As measured, unstrained SiC (6H, P63mc) has a hole mass of 1 m_e. With PBE, we obtain for 6H-silicon carbide (uniaxial strain ε = +1% along [11-20]) a directional harmonic mean hole mass ⟨1/mh*⟩⁻¹ of 0.626 m_0, a strain energy per atom of 1.466 meV/atom and a stress along the uniaxial loading direction (positive for tension) of 4.486 GPa.
With LDA, we obtain for TiSiC2 [Cm] a directional harmonic mean hole mass ⟨1/mh*⟩⁻¹ of 0.843 m_0.
With r2SCAN, we obtain for a freestanding sheet of GeSnS2Se2 (uniaxial strain εxx = +2.4%, x ∥ shortest lattice vector) a directional harmonic mean hole mass ⟨1/mh*⟩⁻¹ of 0.503 m_0, a strain energy per atom of 4.392 meV/atom and an in-plane uniaxial stress (+ tensile, − compressive) of 1.535 N/m.
With PBEsol, we obtain for CsKSnCl6 [P4_2/mmc] (remark: doubtful) a directional harmonic mean hole mass ⟨1/mh*⟩⁻¹ of 1.496 m_0.
Calculations on Sc2In3B3N8 [Pm] with PBEsol yield a directional harmonic mean hole mass ⟨1/mh*⟩⁻¹ of 0.586 m_0.
Calculations on RbAu3S2 [C2/m] (-1.5% uniaxial strain along [010]) with PBE (remark: doubtful) yield a directional harmonic mean hole mass ⟨1/mh*⟩⁻¹ of 0.385 m_0.
With r2SCAN+rVV10, we obtain for PbSe2O5 (lead diselenite) [P2_1/c] (uniaxial strain ε = -1.5% along [010]) a directional harmonic mean hole mass ⟨1/mh*⟩⁻¹ of 1.523 m_0.
With PBE, we obtain for Ge3Si3N8 [C2] (uniaxial strain ε = -2.4% along [001]) (remark: doubtful) a directional harmonic mean hole mass ⟨1/mh*⟩⁻¹ of 1.349 m_0.
Measurements on unstrained Mn2V2O7 (alpha, triclinic, P-1) find an ordered moment of 5.19 μB (single crystal, for Mn, 4 K, single-crystal neutron diffraction refinement). With PBE, we obtain for beta-manganese pyrovanadate (uniaxial strain ε = +3% along [100]) a directional harmonic mean hole mass ⟨1/mh*⟩⁻¹ of 0.926 m_0, a maximum local spin moment of 4.270 μB, a strain energy per atom of 1.627 meV/atom and a stress along the uniaxial loading direction (positive for tension) of 1.285 GPa.
Calculations on In2GaAlO6 [Cm] ([100]–[010] shear strain: +3.38%) with optB88-vdW (remark: doubtful: the differences between the cells may be largely numerical noise or rounding) yield a directional harmonic mean hole mass ⟨1/mh*⟩⁻¹ of 6.088 m_0.
When unstrained GeS (orthorhombic layered, Pnma) is measured, the hole mass is 1.59 m_e (along b, 77 K, ARPES). With LDA, we obtain for orthorhombic germanium monosulfide [Pnma] ((100)-plane biaxial strain: +1.2%) a directional harmonic mean hole mass ⟨1/mh*⟩⁻¹ of 0.360 m_0, a strain energy per atom of 1.722 meV/atom and an average in-plane stress (tensile positive) of 1.413 GPa.
With PBE, we obtain for PbHfO2S [P4/mmm] (remark: doubtful) a directional harmonic mean hole mass ⟨1/mh*⟩⁻¹ of 1.892 m_0.
With GFN1-xTB (tight binding), we obtain for GeSi2N4 [Pm] (ε_biax = +1.6% in the (001) plane, all other strains zero) a directional harmonic mean hole mass ⟨1/mh*⟩⁻¹ of 1.954 m_0, a strain energy per atom of 6.828 meV/atom and an average in-plane stress (tensile positive) of 5.696 GPa.
With LDA, we obtain for MgGeO2 [C2/m] (at 20 GPa) a directional harmonic mean hole mass ⟨1/mh*⟩⁻¹ of 0.591 m_0.
Calculations on WMoSe2Te2 [P-6m2] ((0001)-plane biaxial strain: +1%) with rVV10 (remark: doubtful) yield a directional harmonic mean hole mass ⟨1/mh*⟩⁻¹ of 0.977 m_0.
With PBEsol, we obtain for NbVO5 [Cm] (-3.6% biaxial strain in the (001) plane) (remark: doubtful) a directional harmonic mean hole mass ⟨1/mh*⟩⁻¹ of 1.855 m_0.
With r2SCAN, we obtain for HfZrGe2O8 [C2/m] (on the lattice of HfZrTi2O8) a directional harmonic mean hole mass ⟨1/mh*⟩⁻¹ of 1.135 m_0.
Experimentally, unstrained GaAs (F-43m) has a hole mass of 0.48 m_e (density-of-states). With LDA, we obtain for WZ gallium arsenide (uniaxial strain ε = -0.75% along [11-20]) a directional harmonic mean hole mass ⟨1/mh*⟩⁻¹ of 0.081 m_0, a strain energy per atom of 0.490 meV/atom and a stress along the uniaxial loading direction (positive for tension) of -0.900 GPa.
With PBE, we obtain for KYTi2O6 [P4/mmm] (remark: doubtful) a directional harmonic mean hole mass ⟨1/mh*⟩⁻¹ of 1.190 m_0.
With GLLB-SC, we obtain for Zn3SSeTe [P3m1] (ε_biax = +1.5% in the (0001) plane, all other strains zero) a directional harmonic mean hole mass ⟨1/mh*⟩⁻¹ of 0.257 m_0.
With PBEsol, we obtain for Ga3AlN4 [Pm] (uniaxial strain ε = +1.2% along [010]) a directional harmonic mean hole mass ⟨1/mh*⟩⁻¹ of 0.582 m_0, a strain energy per atom of 1.389 meV/atom and a stress along the uniaxial loading direction (positive for tension) of 3.477 GPa.
Calculations on SrMg2P2 [P-3m1] (on the lattice of SrMg2As2) with PBE yield a directional harmonic mean hole mass ⟨1/mh*⟩⁻¹ of 0.330 m_0.
With PBEsol, we obtain for In2S3 (indium sulfide) [Cc] a directional harmonic mean hole mass ⟨1/mh*⟩⁻¹ of 0.591 m_0.
With PBEsol+U, we obtain for ZnV2P4O14 [P-1] (remark: doubtful) a directional harmonic mean hole mass ⟨1/mh*⟩⁻¹ of 3.522 m_0.